Simulation summary

orthorhombic gallium vanadate (Pmn21, orthorhombic) was studied in r2SCAN+U, where its V/N equals 10.1 Å3/atom.
Within r2SCAN meta-GGA, cinnabar mercury telluride is found to have a V/N of 32.7 Å3/atom. Measurements on HgTe (F-43m) find a volume of 33.70 Å³/atom (diffraction).
Within rev-vdW-DF2, trigonal CuSiTe3 (P-31m, trigonal) is found to have a V/N of 25.9 Å3/atom.
Within r2SCAN+rVV10, Ga2SnTe4 (I422) is found to have a V/N of 30.8 Å3/atom.
tetragonal K2Cu3Se3 (P4/nmm, tetragonal) was studied in r2SCAN+rVV10, where its V/N equals 21.4 Å3/atom.
monoclinic Li2VO3 (C2/m, monoclinic) was studied in r2SCANh, where its V/N equals 8.4 Å3/atom.
Within r2SCAN meta-GGA, triclinic LiW3O8 (P-1, triclinic) is found to have a V/N of 11.1 Å3/atom.
hexagonal LiZn3 (P63/mmc, hexagonal) was studied in r2SCAN meta-GGA, where its V/N equals 13.8 Å3/atom.
rhombohedral AgUS3 (R-3, rhombohedral) was studied in r2SCAN meta-GGA, where its V/N equals 23.8 Å3/atom.
Li2PtSi (F-43m) was studied in r2SCAN meta-GGA, where its V/N equals 12.6 Å3/atom.
Within r2SCAN meta-GGA, tetragonal Zr2Ge (I4/mcm, tetragonal) is found to have a V/N of 20.0 Å3/atom.
rhombohedral Ag8SF6 (R-3, rhombohedral) was studied in r2SCAN+rVV10, where its V/N equals 15.6 Å3/atom.
monoclinic CoRuSi2 (P21, monoclinic) was studied in r2SCAN meta-GGA, where its V/N equals 12.0 Å3/atom.
trigonal Mg3B4F2 (P-3m1, trigonal) was studied in vdW-DF3-opt2, where its V/N equals 10.4 Å3/atom.
Within r2SCAN meta-GGA, ZnIn2SnP4 (P-42m) is found to have a V/N of 24.1 Å3/atom.
cubic WRu2Zn (Fm-3m, cubic) was studied in HSE06 hybrid DFT, where its V/N equals 13.9 Å3/atom.
hexagonal WAl2C2 (P63/mmc, hexagonal) was studied in HSE06 hybrid DFT, where its V/N equals 11.6 Å3/atom.
Within r2SCAN+rVV10, trigonal Ra6BaIr2Te2 (P-3m1, trigonal) is found to have a V/N of 46.9 Å3/atom.
tetragonal Sr3Ca2ZrIr (P4/nmm, tetragonal) was studied in DFT (PBEsol), where its V/N equals 38.5 Å3/atom.
orthorhombic Na2PdTe2 (Immm, orthorhombic) (non-spin-polarized) was studied in r2SCAN+rVV10, where its V/N equals 26.8 Å3/atom.
CsGaTe2 (I4/mcm) was studied in r2SCAN+rVV10, where its V/N equals 36.5 Å3/atom. Measurements on CsGaTe2 (C2/c) find a volume of 38.40 Å³/atom (diffraction).
cubic Sc3CdO (Pm-3m, cubic) was studied in r2SCAN meta-GGA, where its V/N equals 17.3 Å3/atom.
Within r2SCAN meta-GGA, rhombohedral Bi2SnS4 (R-3m, rhombohedral) is found to have a V/N of 26.5 Å3/atom.
orthorhombic Sn2OIF (Ama2, orthorhombic) was studied in r2SCAN meta-GGA, where its V/N equals 23.2 Å3/atom.